Calculations on TaWMoN3 (space group P3m1) with SevenNet-0 (machine-learned potential) yield a bulk modulus of 363 GPa.

In the lab, unstrained AlP (F-43m) shows a band gap of 2.45 eV (300 K, indirect). With PBE, we obtain for cubic aluminum phosphide (+2% uniaxial strain along [001]) a calculated band gap of 1.6 eV.

In experiments on CaO (phase not stated), the electron mass is 0.68 m_e (700 to 800 K, polaron, Hall mobility). With PBE, we obtain for rock-salt calcium oxide a mean electron effective mass of 0.59 electron masses.

With PBEsol, we obtain for AlBPSb (space group P3m1) (at 3 GPa) a lowest optical phonon at the zone centre (negative if imaginary) of 78.03 cm⁻¹, a mean lattice thermal conductivity at 300 K of 77.92 W/(m K), a lattice thermal conductivity across the c axis at 300 K of 90.84 W/(m K), a lattice thermal conductivity along the c axis at 300 K of 52.09 W/(m K) and a mean lattice thermal conductivity at 300 K with a single isotope of each element of 80.70 W/(m K).

With r2SCAN, we obtain for TaWTi2 (space group Fm-3m) (remark: without LO-TO splitting) a highest zone-center phonon frequency of 221 cm⁻¹.

Calculations on nickel carbide (Ni3C) (space group P6322) (on the lattice of Ni3N) with PBEsol yield a resistivity at 300 K of 16 μΩ cm.

When CaF2 (fluorite, Fm-3m) at ambient pressure is measured, the highest zone-centre phonon is 320 cm⁻¹ (Raman spectroscopy). Calculations on calcium fluoride (CaF2) (space group Fm-3m) (at 8 GPa) with PET-OMAD-S (machine-learned potential) (remark: without LO-TO splitting) yield a highest zone-center phonon frequency of 360 cm⁻¹.

Experimentally, YZn (Pm-3m) has a C44 of 47.3 GPa (single crystal, single-crystal measurement) and a Debye temperature of 307 K (from the elastic constants, on a single crystal). With PBEsol, we obtain for B2 YZn an elastic constant C44 of 47.07 GPa, a Poisson's ratio (Hill average) of 0.277, a longitudinal speed of sound in a polycrystal of 4.381 km/s, a transverse speed of sound in a polycrystal of 2.434 km/s and an elastic Debye temperature of 288.8 K.

In the lab, PtAl2 (Fm-3m) shows a volume of 17.20 Å³/atom (diffraction). With PBE, we obtain for fluorite-type platinum dialuminide a volume of 17 Å³ per atom.

Experiment gives TaB2 (P6/mmm) a resistivity of 37 μΩ cm (hexagonal). Calculations on AlB2-type tantalum diboride (space group P6/mmm) with r2SCAN yield a resistivity at 300 K of 12 μΩ cm.

With HSE06, we obtain for GaBAs2 (space group P-4m2) (-3.6% uniaxial strain along [110]) a calculated band gap of 0.7 eV.

With PBEsol, we obtain for MoV2 (space group Fd-3m) (on the lattice of TaV2) a resistivity at 300 K of 22 μΩ cm.

Calculations on NbRu2Ti (space group Fm-3m) with PET-OMAD-S (machine-learned potential) yield a volume of 15 Å³ per atom.

With RPBE+D3(BJ), we obtain for wurtzite AlN (space group P63mc) a hole mass (harmonic mean over directions) of 0.671 m_e.

Calculations on Ru2CuNi (space group P3m1) with MACE-MPA-0 (machine-learned potential) yield a bulk modulus of 210 GPa.

Experimentally, Hf (P63/mmc) has a volume of 22.35 Å³/atom (diffraction). With revPBE, we obtain for hcp hafnium (space group P63/mmc) a volume of 23 Å³ per atom.